Calculated properties

compound & space group & system & experiment & method & remark & theoretical band-gap energy [eV] \\
\hline
HfZr3O8 & No. 115 & -1.5% biaxial strain in the (001) plane & - & BLYP & - & 4.20 \\
Pd2B & No. 140 & - & - & TPSS & - & 0.00 \\
rutile MgF2 & No. 136 & +0.5% biaxial strain in the (001) plane & unstrained MgF2 (P42/mnm): band gap 12.4 eV (reflectance) & HSE06@PBE & - & 9.30 \\
CdTeMoO6 & P-421m & +2.4% biaxial strain in the (001) plane & unstrained CdTeMoO6 (tetragonal, P-421m): band gap 3.59 eV & HSE06@PBE & doubtful: the step to a band edge, which was taken from another method's bands, may not hold here & 4.61 \\
NaBaHfBiO6 & No. 216 & - & - & HSE06@PBE & - & 2.81 \\
LuAgSSe & I41md & - & - & DFT-LDA & - & 0.56 \\
galena (PbS) & Fm-3m & +1.2% shear strain between [001] and [110] & unstrained PbS (Fm-3m): band gap 0.41 eV (bulk) & GW (G0W0 from PBE) & - & 0.71 \\
Mg3Sn5O8 & No. 99 & - & - & HSEsol & - & 1.55 \\